DFT results

MoSSe (Pnma, no. 62), 2D sheet, 4 ML; HSE06@PBE; calculated direct gap E_g,dir 1.855 eV
ordered Hf0.5Zr0.5Se2 (C2/m, no. 12), 2D sheet, 2 ML; WC; calculated direct gap E_g,dir 0.258 eV
ZnP2 (P41212), (001) surface, 13.8 Å film; HSE06@PBE; calculated direct gap E_g,dir 2.546 eV [experiment: bulk ZnP2 (P43212): smallest direct gap 2.46 eV (at an unstated temperature)]
scheelite-type PbWO4 (I41/a, no. 88), (001) facet, film thickness 9.2 Å; PBEsol; calculated direct gap E_g,dir 3.172 eV [experiment: bulk PbWO4 (scheelite, I41/a): band gap 3.9 eV]